Calculated properties

Mo2Pt in Cmcm, (112) surface by r2SCAN => E_surf 2.45 J m-2
hexagonal Pd3Bi2 in P-6m2, No. 187 by LDA => crystallographic density Dx 12.34 g/cm³, decomposition energy (negative if stable) 104 meV/atom, electronic DOS g(EF) 0.59 per eV per atom
monoclinic Cr3TcB8 in Pm, No. 6, spin-orbit: if heavy by r2SCAN => r2SCAN electron-phonon resistivity at 300 K in the lowest-resistivity direction, including any SOC correction 10.71 micro-ohm cm, maximum-to-minimum directional resistivity ratio from r2SCAN with any spin-orbit coupling correction 1.62, r2SCAN Ziman electron-phonon resistivity at 77 K, SOC-corrected where applicable 0.75 micro-ohm cm, (1/ρ)(dρ/dT) of the phonon-limited resistivity at 300 K in r2SCAN with any SOC correction 0.457 % per K, electron transport relaxation time τtr at 300 K (Drude model, r2SCAN, incl. any SOC correction) 16.9 fs, ωp (r2SCAN + SOC correction, if any) 4.49 eV
tetragonal CuZnAuSiTe4 in I-4, No. 82 by AMSET without the carriers' screening of phonons (r2SCAN's bands fitted to HSE06's, with spin-orbit coupling) => μn at 300 K from AMSET 525 cm² V⁻¹ s⁻¹, n-type Seebeck coefficient S (10¹⁹ cm⁻³, 300 K, AMSET) -198 μV/K, AMSET-calculated n-type mobility at 300 K along the axis with the second-highest mobility 546 cm² V⁻¹ s⁻¹, polar optical phonon scattering rate of electrons in the pure crystal at 300 K 12.5 per ps, ratio of POP to total scattering rate for electrons in the pristine crystal at T = 300 K 84 %, electron conductivity σn at 300 K (10¹⁹ electrons/cm³, AMSET) 444 S/cm
orthorhombic DyTaON2 in Pna21, No. 33 by Meep, on r2SCAN with the gap of HSE06 => wire-grid PER at 193 nm 34.5 dB, transmittance of the wire-grid polariser at a wavelength of 193 nm 25 %
orthorhombic Zn2GaGeI3 in Pmm2, No. 25, (011) slab by r2SCAN => E_surf 0.28 J m-2
monoclinic Sr3Pb2Ti6SnO18 in Cm, No. 8 by a switching path (energies and Berry phases in r2SCAN) => intrinsic coercive electric field Ec 6.4 MV/cm
monoclinic CoCrB2O6 in C2/c, No. 15, (11-1) slab by r2SCAN+U => ionisation energy 5.81 eV
cubic Sc2Zr2O in Fd-3m, No. 227 by r2SCAN+rVV10 => mean atomic volume 20.6 A^3/atom
γ-TeO2 in P212121, No. 19, wavelength: 193 by HSE06 with independent particles => optical absorption coefficient at 193 nm (HSE06 bands) 60.01 per μm, electronic dielectric constant ε∞ (HSE06, IPA) 4.05, constringence from HSE06 hybrid-functional bands 23.9; vs experiment: TeO2 (alpha, tetragonal paratellurite, P41212): electronic permittivity 5.38 (single crystal, along c, 300 K, FT-IR reflectance)
rhombohedral MgNiO2 in R-3m, No. 166, temperature: 300, grain: 20 by Boltzmann equation in r2SCAN+U => mean relative phonon linewidth at 300 K (BTE, r2SCAN+U) 1.07 %, off-diagonal share of the phonon thermal conductivity at 300 K in an r2SCAN+U BTE calculation 0.99 %
Ba2ZnSbO6 in Fm-3m by r2SCAN+rVV10 => E_f -2.24 eV per atom
cubic Mg4HfN4 in P-43m, No. 215 by r2SCAN, without spin-orbit coupling, over all directions => CBM effective mass 0.49 m_e
triclinic RbBa2Al5Si3O16 in P1, No. 1, (100) slab by r2SCAN (remark: may be polar) => E_surf 1.36 J m-2
rhombohedral ordered Hf0.5Zr0.5N in R-3m, No. 166 by Meep, on r2SCAN => wire-grid PER at 193 nm 36.1 dB, transmittance of the wire-grid polariser at a wavelength of 193 nm 24 %
cubic AlN in F-43m, No. 216, temperature: 300, grain: 20 by r2SCAN+rVV10 => lattice thermal conductivity along [001] at 300 K obtained by solving the BTE with r2SCAN force constants 321.45 W m-1 K-1; vs experiment: AlN (P63mc): thermal conductivity 260 W/(m K) (substrate ceramic)
cubic LiGa4GeO8 in F-43m, No. 216 by r2SCAN => E_f -1.91 eV per atom
triclinic TeSe2 in P-1, No. 2 by r2SCAN => crystallographic density Dx 5.22 g/cm³, decomposition energy (negative if stable) 23 meV/atom, cohesive energy of the solid 2.43 eV per atom
BeAl3As3Se in Pmn21, (230) surface by r2SCAN => E_surf 0.60 J m-2
RbCl in P63/mmc by r2SCAN => net magnetic moment μ 0.00 μ_B/atom
monoclinic KCoMn2O6 in C2/m, No. 12 by r2SCAN+U => net magnetic moment μ 0.00 μ_B/atom
orthorhombic Er2HfS5 in Pbam, No. 55 by r2SCAN+rVV10 => crystallographic density Dx 6.93 g/cm³, decomposition energy (negative if stable) 52 meV/atom
AuIn3Te5 in R3 by HSE06 => calculated bandgap 1.25 eV
monoclinic GaSe2 in P21/c, No. 14 by HSE06 => calculated minimum direct band gap 1.17 eV, calculated E_gap with SO coupling 1.17 eV